DFT results

B3PW91 run on Ge3Sn (P-4m2, no. 115) (remark: doubtful: the run may have ended in a false, metastable or unconverged electronic or spin state) finished: theoretical E_gap = 0.0 eV
GGA-PBE run on Re2N (P63/mmc) finished: theoretical E_gap = 0.0 eV
HSEsol run on dilithium cuprate (Immm, no. 71) finished: theoretical E_gap = 2.8 eV
HSEsol run on Ge2BiAsTe5 (P3m1, no. 156), fixed Ge2SbAsTe5 cell (remark: doubtful: the step to a band edge, which was taken from another method's bands, may not hold here) finished: theoretical E_gap = 0.5 eV
GGA-PBE run on CCr2 (P-3m1, no. 164) finished: theoretical E_gap = 0.0 eV
HSE06@PBE run on Bi2O2Se (I4/mmm), -0.8% uniaxial strain along [001] finished: theoretical E_gap = 1.2 eV
HSE06@PBE run on KLiNb2O6 (C2, no. 5), (001) in-plane biaxial strain of +0.8% finished: theoretical E_gap = 5.6 eV
PBE+D4 run on InAl3P4 (Pm), at 1.5 GPa finished: theoretical E_gap = 1.6 eV
LAK run on MgCd2ZnO4 (Pm, no. 6), (001) in-plane biaxial strain of +3.6%, no out-of-plane cell relaxation finished: theoretical E_gap = 1.1 eV
GGA-PBEsol run on InSbTe3, sheet, +2% biaxial strain in its plane finished: theoretical E_gap = 0.4 eV
LDA run on Cu2Ga2S3Se (Pc, no. 7) finished: theoretical E_gap = 0.5 eV [measured: CuGaS1.5Se0.5 (alloy, I-42d): band gap = 2.29 eV (experimental value quoted from Samanta)]
GGA-PBE run on CrMnB8 (C2/m, no. 12), -1.2% uniaxial deformation along [100] finished: theoretical E_gap = 0.0 eV
mBJ run on lanthanum aluminium oxide (P3m1, no. 156) finished: theoretical E_gap = 3.9 eV [measured: LaAlO3 (amorphous): band gap = 5.6 eV]
PBEsol+D3(BJ) run on wurtzite zinc monosulfide, (0001) in-plane biaxial strain of +2% finished: theoretical E_gap = 2.2 eV [measured: unstrained ZnS (2H, P63mc): band gap = 3.91 eV (2 K, gap at Gamma)]
GGA-PBE run on GeSiO4 (C2, no. 5), ordered C2 structure with 12% unlike-atom pairs (remark: doubtful: the cells may differ in a second way, such as a distortion that only some of them made, so their differences needn't come from the stated change) finished: theoretical E_gap = 3.5 eV
GGA-PBEsol run on Ag3Pt (Pm-3m), +2.25% biaxial strain in the (001) plane finished: theoretical E_gap = 0.0 eV
HSE06@PBE run on LaYAl2S6 (R32, no. 155), (0001) in-plane biaxial strain of -2.4% finished: theoretical E_gap = 2.4 eV
LAK run on fcc elemental rhodium finished: theoretical E_gap = 0.0 eV [measured: band gap = 0 eV (a metal, no gap)]
GGA-PBE run on B2 MnRh, (001) in-plane biaxial strain of -1% finished: theoretical E_gap = 0.0 eV
LDA run on TaNbN2 (Imm2) finished: theoretical E_gap = 0.4 eV
r²SCAN run on BaSnS2 (R-3m, no. 166) finished: theoretical E_gap = 1.5 eV [measured: BaSnS2 (monoclinic, P21/c): band gap = 2.4 eV]
HSE06@PBE run on K3Br2I (I4/mmm, no. 139) finished: theoretical E_gap = 5.0 eV
LDA run on CrFeCl4 (Cm, no. 8), (001) in-plane biaxial strain of +2.4% finished: theoretical E_gap = 0.0 eV
LDA run on ZrSi2O6 (C222, no. 21), +2% uniaxial deformation along [100] finished: theoretical E_gap = 4.8 eV
HSEsol run on AlBP2 (P-4m2) finished: theoretical E_gap = 1.3 eV
GGA-PBEsol run on BaSrZr2O6 (Pmm2, no. 25), (001) in-plane biaxial strain of +0.75% finished: theoretical E_gap = 3.1 eV
rev-vdW-DF2 run on GaB5N3P3 (P3m1, no. 156), at 3 GPa finished: theoretical E_gap = 0.0 eV
GGA-PBEsol run on MgFeGe (P-62m) finished: theoretical E_gap = 0.0 eV
GGA-PBEsol run on monoclinic zirconium(IV) oxide finished: theoretical E_gap = 3.6 eV [measured: band gap = 5.83 eV (monoclinic, direct)]
HSE06@PBE run on Li8HfO6 (R-3, no. 148), +1% uniaxial deformation along [0001] finished: theoretical E_gap = 7.2 eV
GW (G0W0 from PBE) run on aluminium nitride (F-43m, no. 216), (110) in-plane biaxial strain of -0.8% finished: theoretical E_gap = 4.7 eV [measured: unstrained AlN (zinc blende, F-43m): band gap = 5.34 eV (indirect)]
GW (G0W0 from PBE) run on cadmium monosulfide (P63/mmc, no. 194), (11-20) in-plane biaxial strain of +3% finished: theoretical E_gap = 0.8 eV [measured: unstrained CdS (wurtzite, zincblende): band gap = 2.42 eV (300 K, direct)]